With HSE06@PBE, we obtain for MoSe₄Te₄W₃ [Cm] ((100)-plane biaxial strain: +1.6%) a computed minimum direct band gap of 1.253 eV.

Calculations on cubic BaTiO3 [Pm-3m] with GW (G0W0@PBE) yield a computed band gap of 3.12 eV. When it is measured, the band gap is 3.41 eV (thermal gap from high-temperature equilibrium conductivity (above 600 C), conductivity minimum vs PO2).

Calculations on Cs3Rb2Cl5 [P4/mmm] with DFT-PBE yield an E_f of -1.95 eV per atom.

With DFT-r2SCAN, we obtain for FeLi₃Mn₄O₈ [P1̄] a largest on-site spin moment of 4.280 Bohr magnetons.

With SCAN, we obtain for B3 OZn a volume of 11.8 Å3/atom. When OZn (P63mc) is measured, the volume is 11.90 Å³/atom (293 K, diffraction).

With DFT-PBEsol, we obtain for Ge₂InNa₅ [P2₁/m] (uniaxial ε_[100] = +1.6%, ε⊥ = 0) a mean distance to the closest neighbouring atom of 2.872 Å, a shortest center-to-vertex distance in the In coordination polyhedron of 2.529 Å and a maximum first-shell bond length around indium of 2.547 Å.

Calculations on 2H-S₂W (+3% (0001) biaxial strain, out-of-plane dimension fixed) with LDA (VWN) yield a direction-averaged hole mass mh (harmonic mean) of 0.624 m₀. Experiment gives S2W (single-layer 2H, P63/mmc) a hole mass of 0.45 m_e (monolayer, doped, 85 K, ARPES).

With PET-OMat-S (machine-learned potential), we obtain for Si₂VZr [Pmmm] a volume of 15.6 Å3/atom.

Calculations on cubic Laves phase Pd₂Sr with DFT-PBEsol (remark: without LO-TO splitting) yield a highest phonon wavenumber at q = 0 (without LO–TO splitting) of 221 cm^-1.

With DFT (LDA), we obtain for MoSi2 [Fm-3m] a near-Fermi-level density of states (DOS, window half-width ≈ 0.2 eV) of 0.768 states/eV per atom, a mean Fermi velocity ⟨vF⟩ of 4.565 10⁵ m/s and a relative energy E_rel (reference: P6222 structure) of 841.5 meV per atom.

With r2SCAN+rVV10, we obtain for Be₃CoO₄ [I4̄2m] a lowest zone-center optical phonon frequency (negative if imaginary) of 258.1 cm^-1.

With DFT-PBE, we obtain for LuScO3 [P3m1] (remark: doubtful: it includes the strain energy of another functional's geometry) an E_f of -3.47 eV per atom.